{"formula": "BaSb2Te4", "sg": "#43", "xc": "HSE06", "calculated energy gap [eV]": 1.41}
{"formula": "CsCr(PO4)2", "sg": "C2/m", "xc": "HSE06", "calculated energy gap [eV]": 0.38}
{"formula": "Cs5AsSe4Cl2", "sg": "#38", "xc": "HSE06", "calculated energy gap [eV]": 2.46}
{"formula": "SrPbGeO4", "sg": "P212121", "xc": "r2SCAN", "calculated energy gap [eV]": 4.04}
{"formula": "ZrPdPt2", "sg": "P4/mmm", "xc": "r2SCAN", "calculated energy gap [eV]": 0.00}
{"formula": "ScBi3Ba4O12", "sg": "#229", "xc": "r2SCAN", "calculated energy gap [eV]": 0.00}
{"formula": "C12H10MgO5S", "sg": "#15", "xc": "HSE06", "calculated energy gap [eV]": 4.18}
{"formula": "ordered Cs1.5Li0.5USe3", "sg": "#12", "xc": "HSE06", "calculated energy gap [eV]": 2.13}
{"formula": "VSe4Br", "sg": "C2/c", "xc": "HSE06", "calculated energy gap [eV]": 0.50}
{"formula": "TlLiO", "sg": "#59", "xc": "HSE06", "calculated energy gap [eV]": 1.20}
{"formula": "InSb2Se3", "sg": "#164", "xc": "HSE06", "calculated energy gap [eV]": 0.00}
{"formula": "FeLi3NaH6", "sg": "#166", "xc": "HSE06", "calculated energy gap [eV]": 3.70}
{"formula": "RbBCl4", "sg": "#114", "xc": "r2SCAN+rVV10", "calculated energy gap [eV]": 5.97}
{"formula": "Am", "sg": "#194", "xc": "r2SCAN", "calculated energy gap [eV]": 0.00, "experiment": "band gap 0 eV (a metal, no gap)"}
{"formula": "C5H14Cl2N2O3Pt", "sg": "#2", "xc": "r2SCAN+rVV10", "calculated energy gap [eV]": 2.79}
{"formula": "SnK2HBr5", "sg": "#36", "xc": "r2SCAN+rVV10", "calculated energy gap [eV]": 2.51}
{"formula": "Cs2CeCu3F12", "sg": "R-3m", "xc": "HSE06", "calculated energy gap [eV]": 3.25}
{"formula": "Rb12O5F2", "sg": "#12", "xc": "HSE06", "calculated energy gap [eV]": 2.15}
{"formula": "NiBe2Yb2Si2O10", "sg": "#14", "xc": "HSE06", "calculated energy gap [eV]": 3.72}
{"formula": "YSF", "sg": "#62", "xc": "HSE06", "calculated energy gap [eV]": 4.17}
{"formula": "YFrS2", "sg": "#194", "xc": "HSE06", "calculated energy gap [eV]": 3.02}
{"formula": "InRbAs2O7", "sg": "#2", "xc": "HSE06", "calculated energy gap [eV]": 4.81}
{"formula": "AgAu5Si", "sg": "P4/mmm", "xc": "HSE06", "calculated energy gap [eV]": 0.00}
{"formula": "Zr4MgSe8", "sg": "#12", "xc": "r2SCAN", "calculated energy gap [eV]": 0.00}
{"formula": "Ba2MgPoO6", "sg": "Fm-3m", "xc": "HSE06", "calculated energy gap [eV]": 2.02}
{"formula": "AgPd5La2", "sg": "#139", "xc": "r2SCAN", "calculated energy gap [eV]": 0.00}
{"formula": "Ga3Os", "sg": "#136", "xc": "HSE06", "calculated energy gap [eV]": 1.15}
{"formula": "RhSeF", "sg": "#12", "xc": "HSE06", "calculated energy gap [eV]": 1.97}
{"formula": "Ti3SbTe3", "sg": "P63/m", "xc": "r2SCAN+rVV10", "calculated energy gap [eV]": 0.00}
{"formula": "Rb2PH", "sg": "#62", "xc": "HSE06", "calculated energy gap [eV]": 1.90}
{"formula": "C8H12N2O6", "sg": "#14", "xc": "r2SCAN+rVV10", "calculated energy gap [eV]": 3.04}
{"formula": "HfCu2Te3", "sg": "#11", "xc": "HSE06", "calculated energy gap [eV]": 0.48}